{"formula": "BaLaCoO4", "sg": "Aea2", "xc": "r²SCAN", "largest local magnetic moment (spin contribution) [Bohr magnetons]": 2.830}
{"formula": "LaYO3", "sg": "P3m1", "case": "-3.6% biaxial strain in the (0001) plane", "xc": "GGA-PBEsol", "lattice parameter a [Å]": 3.643, "unit-cell edge length c [Å]": 6.165, "volumetric mass density [g/cc]": 6.464, "mean nearest-neighbour distance [Å]": 2.286, "out-of-plane strain normal to (0001) [%]": 4.258}
{"formula": "Al4Ni3Pt", "sg": "#123", "case": "+1.8% shear strain between [001] and [110]", "xc": "PET-MAD-S 1.6 (machine-learned potential)", "ΔE vs. the undeformed cell [meV per atom]": 1.406, "σ_shear [GPa]": 1.981}
{"formula": "FeCl2", "sg": "C2/m", "measured": "FeCl2 (R-3m): saturation moment per atom = 1.467 μB (single crystal, in a saturating field, 4.2 K, saturation magnetisation above the metamagnetic transition)", "xc": "revPBE", "remark": "not the ground state", "magnetic moment per atom [Bohr magnetons per atom]": 0.00}
{"formula": "Al3GaO12Zn6", "sg": "#8", "case": "+1% uniaxial strain along [001]", "xc": "PBE0", "computed VBM–CBM gap [eV]": 3.91}
{"formula": "MgO8Ta2Zr", "sg": "#8", "xc": "GGA-PBE", "shortest Mg nearest-neighbour distance [Å]": 2.055, "longest Mg bond length in the first coordination shell [Å]": 2.282}
{"formula": "HfO2", "sg": "P42/nmc", "measured": "HfO2 (monoclinic, P21/c): band gap = 6.0 eV (approximate)", "xc": "PW91", "computed VBM–CBM gap [eV]": 4.67}
{"formula": "B2BaO6Zr", "sg": "#148", "case": "+1% biaxial strain in the (0001) plane", "xc": "HSEsol", "computed VBM–CBM gap [eV]": 5.90}
{"formula": "yttrium sesquioxide (Y2O3)", "sg": "#167", "measured": "Y2O3 (cubic, Ia-3): band gap = 5.6 eV", "xc": "HSE", "computed VBM–CBM gap [eV]": 6.09}
{"formula": "CdMg2O4Zn", "sg": "#6", "xc": "SevenNet-l3i5 (machine-learned potential)", "formation enthalpy [eV/atom]": -1.90}
{"formula": "Ga7AlSb8", "sg": "P3m1", "xc": "TPSS", "computed direct gap Eg,dir [eV]": 0.190}
{"formula": "GePt2", "sg": "#194", "case": "at 3 GPa", "xc": "optB86b-vdW", "DOS within ~0.2 eV of EF [states/eV per atom]": 0.560}